Computed values

ordered Sn$_{0.5}$Ge$_{0.5}$Se$_{0.5}$Te$_{0.5}$ (P4/mmm, #123) by GGA-PBEsol (remark: without LO-TO splitting) => highest zone-center phonon 117 cm-1
hexagonal-diamond Ge (P6$_{3}$/mmc, #194), (0001)-plane biaxial strain: -1.2% by LDA (remark: without LO-TO splitting) => highest zone-center phonon 303 cm-1 [experiment: unstrained Ge (4-layer polytype, P63/mmc): highest zone-centre phonon = 299 cm⁻¹ (powder, Raman)]
ordered Si$_{2.75}$Ge$_{0.25}$N$_{4}$ (P1, #1) by SevenNet-l3i5+D3(BJ) (machine-learned potential) (remark: without LO-TO splitting) => highest zone-center phonon 1029 cm-1
Ga3AsSb2 (I-4m2), -1.2% uniaxial strain along [001] by r²SCAN (remark: doubtful: the differences between the cells may be largely numerical noise or rounding; without LO-TO splitting) => highest zone-center phonon 244 cm-1
half-Heusler TaFeSb by GGA-PBE (remark: without LO-TO splitting) => highest zone-center phonon 267 cm-1
ordered Ge$_{0.25}$Si$_{0.75}$ (P2/m, #10) by GFN1-xTB (tight binding) (remark: without LO-TO splitting) => highest zone-center phonon 443 cm-1 [experiment: Ge0.25Si0.75 (diamond-type random alloy, Fd-3m): highest zone-centre phonon = 502 cm⁻¹ (film, 300 K, Raman scattering)]
Ta2O5 (Cmmm), +2.25% biaxial strain in the (001) plane by revPBE (remark: without LO-TO splitting) => highest zone-center phonon 725 cm-1
ZrPd5 (F-43m) by PET-OMat-S (machine-learned potential) (remark: without LO-TO splitting) => highest zone-center phonon 331 cm-1
CuAgBrI (R3m, #160) by MACE-MPA-0 (machine-learned potential) (remark: without LO-TO splitting) => highest zone-center phonon 145 cm-1
PdAgCuIn (P3m1, #156) by PET-OMAD-S (machine-learned potential) (remark: without LO-TO splitting) => highest zone-center phonon 214 cm-1
TiWC (P3m1, #156), at 10 GPa by RPBE (remark: without LO-TO splitting) => highest zone-center phonon 693 cm-1
GeBiSbS$_{4}$ (I$\bar{4}$m2, #119) by GGA-PBEsol (remark: without LO-TO splitting) => highest zone-center phonon 225 cm-1